Calculated properties

* ZrGe2Si3N8 (Pm): r2SCAN (remark: doubtful: it includes the strain energy of another functional's geometry) mixing enthalpy with respect to Pm Ge<sub>3</sub>Si<sub>3</sub>N<sub>8</sub> and Pm Zr<sub>3</sub>Si<sub>3</sub>N<sub>8</sub> 29.57 meV atom⁻¹
* GeSe2 (P-3m1), P substituting for Se, 12.5% P: rev-vdW-DF2 average DOS within approximately ±0.4 eV of the Fermi level 0.279 states/eV per atom
* MnZn4Se5 (R3m), (11-20) surface, 6.1 Å film: r2SCAN surface energy γ 0.46 J m⁻²
* ordered Hf<sub>0.5</sub>Ti<sub>0.5</sub>S<sub>2</sub> (P2/m, monoclinic), free-standing 2D crystal, 1 layer: r2SCAN directionally averaged hole effective mass (harmonic mean) 0.216 m_0
* Cu<sub>3</sub>Zn<sub>2</sub>Ca (Cmmm, orthorhombic): PET-MAD-S 1.6 (machine-learned potential) cell volume per atom 15.6 Å3/atom
* ZnLi, (111)-oriented slab, about 14 Å thick, with Al for the outermost Zn: PBE electron work function 4.39 eV
* PbSnSeTe (P4/nmm, tetragonal), neutral Sn vacancy defect, 32-atom cell, from the pure elements: rev-vdW-DF2 energy of formation 1.08 eV
* HfZrNbN3 (I4mm): PBE (remark: doubtful: it includes the strain energy of another functional's geometry) ΔE<sub>f</sub> -1.61 eV/atom
* Hf4P2SeS3Cl2, sheet: PBEsol (remark: doubtful) valence band maximum below the vacuum level 5.30 eV
* (11-20)-oriented Pt<sub>2</sub>Ti<sub>2</sub>GeSi surface (R3m, rhombohedral), 8.3 Å film: PW91 EA 4.15 eV
* InSb, (110) film, about 11 Å thick: LDA lattice parameter a 4.569 Å, b 6.461 Å, mean NN distance 2.787 Å, thickness between the outermost atoms 9.686 Å
* AlCo<sub>2</sub>Ti (P4/mmm, tetragonal), neutral Al on the Ti site, 32-atom cell: PBEsol average DOS within approximately ±0.4 eV of the Fermi level 0.666 states/eV per atom
* (001)-oriented bcc iron surface, 4.3 Å film: PBE total magnetic moment per atom 2.75 μB/atom
* Hf<sub>3</sub>SSe<sub>5</sub> (R3, rhombohedral), free-standing 2D crystal, 1 layer: r²SCAN+D3(BJ) cleaving energy 0.33 J m⁻²
* Ti2SiGe (C2/m): PBEsol ΔE<sub>f</sub> -0.58 eV/atom
* IrPdSi2 (Pmn21), (100) surface, 5.3 Å film: PBEsol mean NN distance 2.353 Å, slab thickness between the outermost nuclei 3.403 Å, shortest interatomic distance d<sub>min</sub> 2.316 Å
* rhombohedral chromium(III) bromide: LDA+U largest local magnetic moment (spin contribution) 3.025 μ_B [expt.: ordered moment 2.74 μB (for Cr, extrapolated to 0 K, by neutron diffraction, on a powder)]
* MoWS<sub>2</sub>Se<sub>2</sub> (P-6m2, hexagonal), neutral S on the Mo site, 24-atom cell: PBE+D3(BJ) (remark: doubtful: the moment doesn't fit the electron count, so bands are partly filled on this k-mesh) net spin magnetic moment per cell 0.623 μ_B, largest local magnetic moment (spin contribution) 0.161 μ_B
* (010)-oriented Ge<sub>2</sub>SiN<sub>4</sub> surface (P2<sub>1</sub>/m, monoclinic), 6.1 Å film: PBEsol surface energy γ 2.28 J m⁻²
* ordered Zr<sub>0.5</sub>Ti<sub>0.5</sub>N (R-3m, rhombohedral), neutral Ti vacancy defect, 28-atom cell: r2SCAN average outward movement of the atoms coordinating the defect site 0.119 Å, maximum atomic displacement in the host lattice 0.127 Å
* (001)-oriented rocksalt scandium mononitride surface (Fm-3m, cubic), 11.3 Å film: PW91 EA 3.27 eV
* InAl<sub>5</sub>P<sub>3</sub>As<sub>3</sub> (P1, triclinic): PBE (remark: doubtful) CBM effective mass 0.34 m_0
* ordered Ga<sub>0.5</sub>In<sub>0.5</sub>Sb (P3m1, trigonal), neutral In vacancy defect, 36-atom cell: PBE calculated ε(lowest unoccupied) − ε(highest occupied) 0.000 eV
* Sn<sub>2</sub>Zr<sub>2</sub>GeC<sub>3</sub> (Cmm2, orthorhombic): PBE ΔE<sub>f</sub> 0.38 eV/atom